Calculated properties

Calculations on cubic CoMn (Pm-3m) with DFT-r2SCAN yield a density of 8.249 g/cm³, a mean distance to the nearest neighbour of 2.460 Å, a lattice constant a of 2.841 Å and a mean distance from the Co site to its 8 nearest neighbours of 2.460 Å. With revTPSS, we obtain for A15 V3Ge (Pm-3n) a calculated band gap of 0.00 eV. When V3Ge (Pm-3n) is measured, the band gap is 0 eV (A15, a metal, no gap). Calculations on RuPt (P-6m2) with OFR2 yield an energy of formation of 0.13 eV/atom. Calculations on trigonal InAl2NP2 (P3m1) with PET-OMat-S (machine-learned potential) yield a bulk modulus of 88 GPa. With DFT-HSE06, we obtain for monoclinic KTlAu4Nb2S8 (Pm) an energy of formation of -0.64 eV/atom. With rVV10, we obtain for Al2S2Se (C2/m) a mean electron mass of 0.65 m_e. With DFT-PBEsol, we obtain for Ca4Ag3AuAs4 (Imm2) (on the lattice of Ca4Ag3AuP4) a density of states within about 0.4 eV of the Fermi level of 0.212 states/eV per atom. Calculations on Sn3WS6Se2 (P3m1) with r2SCAN+rVV10 yield a lowest optical phonon at the zone centre (negative if imaginary) of 15.50 cm⁻¹. With MACE-MPA-0 (machine-learned potential), we obtain for ZrSi2 (Cmcm) a volume of 16.7 Å³/atom. As measured, it has a volume of 16.79 Å³/atom (diffraction). Calculations on trigonal SnZr3STe7 (P3m1) with rVV10 yield a lowest optical phonon at the zone centre (negative if imaginary) of 13.02 cm⁻¹. With r2SCAN+rVV10, we obtain for trigonal Ti2Mo2Se5Te3 (P3m1) (on the lattice of W2Mo2Se5Te3) a density of states within about 0.4 eV of the Fermi level of 0.376 states/eV per atom. Calculations on SnWS2Te2 (P-6m2) with DFT (LDA) yield a calculated band gap of 0.00 eV. With DFT-r2SCAN, we obtain for tetragonal LuPtGe3 (I4mm) (on the lattice of LaPtGe3) a density of states within about 0.2 eV of the Fermi level of 0.267 states/eV per atom, a Drude plasma energy (mean over directions) of 4.837 eV, a Drude plasma energy (in the basal plane) of 5.542 eV, a Drude plasma energy (along c) of 2.961 eV, a resistivity times mean free path, ρλ (mean over directions) of 18.61 10⁻¹⁶ Ω m² and a resistivity times mean free path, ρλ (in the basal plane) of 14.48 10⁻¹⁶ Ω m². Calculations on Mg2CdC3N6 (C2/m) with DFT (LDA) yield a hole mass (harmonic mean over directions) of 0.953 m_e and an energy of mixing from MgCN2 and CdCN2 in the R-3m structure of 2.562 meV/atom. Calculations on orthorhombic Ge7C (Amm2) with DFT-r2SCAN yield an energy of formation of 0.33 eV/atom. With optB88-vdW, we obtain for Y4Hf3ZrSb4 (C2/m) (remark: doubtful: it includes the strain energy of another functional's geometry) an energy of formation of -0.74 eV/atom. With DFT-r2SCAN, we obtain for La3CuGe3 (Imm2) (-3% biaxial strain in the (001) plane) a volume of 24.0 Å³/atom. With DFT-r2SCAN, we obtain for trigonal Ga2AlP2As (P-3m1) a resistivity times mean free path, ρλ (along c) of 12.54 10⁻¹⁶ Ω m². With PBEsol+U, we obtain for hexagonal YPdSn (P-62m) (on the lattice of LaPdSn) a density of states within about 0.2 eV of the Fermi level of 0.430 states/eV per atom. With AM05, we obtain for AlYZn4 (P6/mmm) a volume of 17.0 Å³/atom. Calculations on cubic IrAu3 (Pm-3m) (on the lattice of IrPd3) with DFT-r2SCAN (remark: doubtful) yield a phonon-limited resistivity at 300 K of 8.0 μΩ cm. Calculations on hexagonal Zr6GaSi (P-6m2) with DFT-r2SCAN yield a volume of 20.3 Å³/atom. With DFT-PBEsol, we obtain for orthorhombic CrCo2 (Fmmm) (remark: doubtful: it relaxed to a cell whose proportions differ from the given one's by over 8%) a bulk modulus of 286 GPa. Calculations on orthorhombic AlB2N3 (Imm2) (-0.5% uniaxial strain along [010]) with DFT-PBEsol yield a volume of 7.2 Å³/atom. Calculations on monoclinic LiCu3O2 (P2) with DFT-r2SCAN yield an energy of formation of -0.83 eV/atom. With DFT-r2SCAN, we obtain for rhombohedral AlBAs2 (R3m) (-3% uniaxial strain along [1-100]) a mean transverse strain of 0.576 %. With r2SCAN+SOC, we obtain for SrB2PtO6 (R-3) a calculated smallest direct gap of 2.832 eV. With vdW-DF2, we obtain for A15 Mo3Ge (remark: doubtful: it includes the strain energy of another functional's geometry) an energy of formation of 0.15 eV/atom. As measured, Mo3Ge (Pm-3n) has a formation enthalpy of -21 kJ/mol, or -0.0544 eV/atom. With DFT-HSE06, we obtain for monoclinic ZnGaAlS2O2 (C2) (+2% biaxial strain in the (001) plane) a volume of 17.1 Å³/atom. Calculations on orthorhombic Mg3SSe2 (Immm) (+1% biaxial strain in the (001) plane) with r2SCAN+rVV10 yield an energy relative to the unstrained cell of 1.836 meV/atom and a mean in-plane stress, positive in tension of 1.555 GPa. Calculations on hexagonal CaYB4 (P6/mmm) with PET-OMat-S (machine-learned potential) yield a volume of 12.2 Å³/atom. Calculations on tetragonal ordered AgBr0.5I0.5 (P4_2cm) with rVV10 (remark: without LO-TO splitting) yield a top optical phonon of 231 cm-1.